MACE-MPA-0 (machine-learned potential) gives KTlGe (space group P-6m2) a bulk modulus B0 of 18 GPa.
HSE gives HfCuGe (space group P63/mmc) a ΔEf of -0.50 eV atom⁻¹.
PET-OMAD-S+D3(BJ) (machine-learned potential) gives SrHN (space group I4mm) a cell volume per atom of 13.4 Å^3/atom.
r²SCAN gives AlRu (space group P2₁3, no. 198) (at the lattice parameters of PtAl) an electrical resistivity at 300 K of 67.9 uOhm cm. As measured, unstrained AlRu (Pm-3m) has a resistivity of 14.3 μΩ cm (polycrystal, 300 K, van der Pauw).
DFT-LDA gives ordered InAs₀.₂₅Sb₀.₇₅ (space group R3m, no. 160) a cell volume per atom of 32.2 Å^3/atom.
GW (G0W0 from HSE06) gives wurtzite BP (space group P6₃mc, no. 186) a calculated lowest direct bandgap of 3.932 eV. In experiments on BP (F-43m), the smallest direct gap is 4.25 eV (film, photo- and electroreflectance).
GGA-PBEsol predicts that ordered CdS₀.₂Se₀.₆Te₀.₂ (space group R3m, no. 160) (remark: doubtful) has a κL along the c axis at 300 K of 3.820 W/m-K.
r2SCAN+SOC predicts that PdFe₄Zr (space group F4̄3m, no. 216) has a net magnetization of 1.59 μ_B/atom.